Calculated properties

Calculations on CsAgCdCl4 in P21/m with r2SCAN+rVV10 yield a hole mass (along b) of 0.87 m_e.
With r²SCAN, we obtain for CsP4H7 in P1 a hole mass (at 24° from [01−1]) of 0.93 m_e, a hole mass (at 16° from [1−1−1]) of 2.3 m_e and a hole mass (at 9° from [111]) of 6.7 m_e.
Calculations on C26H30N12O8 in P-1 with r2SCAN+rVV10 yield a hole mass (at 5° from a) of 6.8 m_e and a hole mass (at 10° from c) of 29 m_e.
Calculations on KNaAgCl3 in P2_1/m, #11 with r2SCAN+rVV10 yield a hole mass (along b) of 1.3 m_e and a hole mass (at 2° from a) of 48 m_e.
Calculations on C14H12CoN4O5 in C2/m, #12 with r2SCAN+rVV10 yield a hole mass (along b) of 4.2 m_e.
With r2SCAN+rVV10, we obtain for HoCl2F in Immm, #71 a hole mass (along a) of 1.8 m_e, a hole mass (along c) of 2.0 m_e and a hole mass (along b) of 13 m_e.
Calculations on AuScAs2O7 in C2 with r²SCAN yield a hole mass (at 5° from the normal to the ab plane) of 2.1 m_e, a hole mass (at 5° from a) of 11 m_e and a hole mass (along b) of 16 m_e.
With r2SCAN+rVV10, we obtain for Ba3NbP3O in Pnma a hole mass (along c) of 0.60 m_e, a hole mass (along a) of 0.97 m_e and a hole mass (along b) of 3.4 m_e.
With r2SCAN+rVV10, we obtain for CsPaH2Cl8 in P-1, #2 a hole mass (at 5° from b) of 3.9 m_e, a hole mass (at 11° from a) of 5.7 m_e and a hole mass (at 10° from the normal to the ab plane) of 14 m_e.
In experiments on ZnS (P63mc), the hole mass is 1.4 m_e (along c, top). In experiments on ZnS (hexagonal), the hole mass is 0.49 m_e (in the basal plane, heavy hole). With r²SCAN, we obtain for 24R-ZnS a hole mass (in the ab plane) of 1.0 m_e and a hole mass (along c) of 1.5 m_e.
Calculations on trechmannite (AgAsS2) with r²SCAN yield a hole mass (in the ab plane) of 1.6 m_e and a hole mass (along c) of 3.1 m_e.
With r²SCAN, we obtain for Sm(OH)2F in P2_1/m, #11 a hole mass (along b) of 1.4 m_e, a hole mass (at 15° from c) of 3.2 m_e and a hole mass (at 15° from the normal to the bc plane) of 7.3 m_e.
Calculations on TlBSe3 in Cc, #9 with r²SCAN yield a hole mass (at 4° from a) of 0.78 m_e, a hole mass (along b) of 1.1 m_e and a hole mass (at 4° from the normal to the ab plane) of 3.1 m_e.
Calculations on FrNaCl2 in P4/nmm, #129 with r2SCAN+rVV10 yield a hole mass (in the ab plane) of 1.7 m_e and a hole mass (along c) of 21 m_e.
Calculations on C17H13NO2 in P21 with r2SCAN+rVV10 yield a hole mass (at 2° from a) of 19 m_e and a hole mass (along b) of 48 m_e.
With r²SCAN, we obtain for Bi2CdO2Se2 in P42/nmc a hole mass (in the ab plane) of 0.53 m_e.
With r2SCAN+rVV10, we obtain for Tl2PtBr2Cl4 in I4/mmm, #139 a hole mass (in the ab plane) of 1.2 m_e and a hole mass (along c) of 5.5 m_e.
With r2SCAN+U, we obtain for Rb4Fe2O5 in C2/c, #15 a hole mass (at 17° from [101]) of 13 m_e, a hole mass (at 16° from [10−1]) of 22 m_e and a hole mass (along b) of 23 m_e.
Calculations on K4RaH6 in Cmcm, #63 with r²SCAN yield a hole mass (along a) of 1.5 m_e, a hole mass (along c) of 3.6 m_e and a hole mass (along b) of 12 m_e.
Calculations on LiFeSe4O10 in Pnc2, #30 with r2SCAN+U yield a hole mass (along a) of 0.64 m_e, a hole mass (along c) of 2.6 m_e and a hole mass (along b) of 4.8 m_e.
With r²SCAN, we obtain for CuPtWO6 in Pc a hole mass (at 4° from the normal to the ab plane) of 1.9 m_e, a hole mass (at 4° from a) of 8.6 m_e and a hole mass (along b) of 17 m_e.
With r2SCAN+rVV10, we obtain for Rb3SmY2Se6 in C2/m a hole mass (along a) of 0.54 m_e, a hole mass (along b) of 0.55 m_e and a hole mass (normal to the ab plane) of 3.4 m_e.
With r2SCAN+rVV10, we obtain for Y2Ag2Te3S in Cm, #8 a hole mass (along b) of 0.34 m_e, a hole mass (along c) of 0.40 m_e and a hole mass (along a) of 0.55 m_e.
Calculations on KNa2Ni2O4 in P2_1/c, #14 with r2SCAN+U yield a hole mass (along b) of 1.9 m_e and a hole mass (at 25° from [101]) of 23 m_e.
With r²SCAN, we obtain for Li4PbGeO6 in C2, #5 a hole mass (at 8° from c) of 1.7 m_e, a hole mass (along b) of 1.9 m_e and a hole mass (at 8° from the normal to the bc plane) of 3.8 m_e.
Calculations on CaGeCl4 in C2, #5 with r2SCAN+rVV10 yield a hole mass (at 11° from c) of 0.94 m_e, a hole mass (along b) of 1.7 m_e and a hole mass (at 11° from the normal to the bc plane) of 4.6 m_e.
Calculations on BiCl3 in Pnma, #62 with r2SCAN+rVV10 yield a hole mass (along c) of 1.8 m_e, a hole mass (along b) of 1.8 m_e and a hole mass (along a) of 3.4 m_e.
Calculations on RbSeO2Cl in P2_1/m, #11 with r²SCAN yield a hole mass (at 2° from a) of 0.38 m_e, a hole mass (at 2° from the normal to the ab plane) of 11 m_e and a hole mass (along b) of 18 m_e.
With r2SCAN+rVV10, we obtain for C11H9N3O4 in P2_1/m, #11 a hole mass (at 14° from c) of 1.8 m_e, a hole mass (at 14° from the normal to the bc plane) of 7.9 m_e and a hole mass (along b) of 16 m_e.
Calculations on KPdCl2F in P4/mmm with r²SCAN yield a hole mass (in the ab plane) of 0.50 m_e and a hole mass (along c) of 0.41 m_e.
With r2SCAN+rVV10, we obtain for (NH4)2SO4 in Pna21 a hole mass (along a) of 8.4 m_e and a hole mass (along c) of 35 m_e.
With r²SCAN, we obtain for SrEu(OH)2Br2 in Cm, #8 a hole mass (along b) of 39 m_e.